Calculated properties

1. γ-Si3N4 [Fd-3m]: LDA calculated band-gap energy 3.27 eV [experiment: band gap 4.8 eV (cubic spinel, powder, soft X-ray absorption and emission spectroscopy)]
2. ordered MoS1.5Se0.5 [Pmm2, No. 25], +1.2% biaxial strain parallel to (010): LDA calculated band-gap energy 0.58 eV [experiment: MoS1.5Se0.5 (alloy, P63/mmc): optical gap 1.79 eV (1 layer, photoluminescence)]
3. MgAl3 [Cmmm]: PBE+D4 calculated band-gap energy 0.00 eV
4. Ru2CuAl6 [C2/m, No. 12]: optB88-vdW calculated band-gap energy 0.00 eV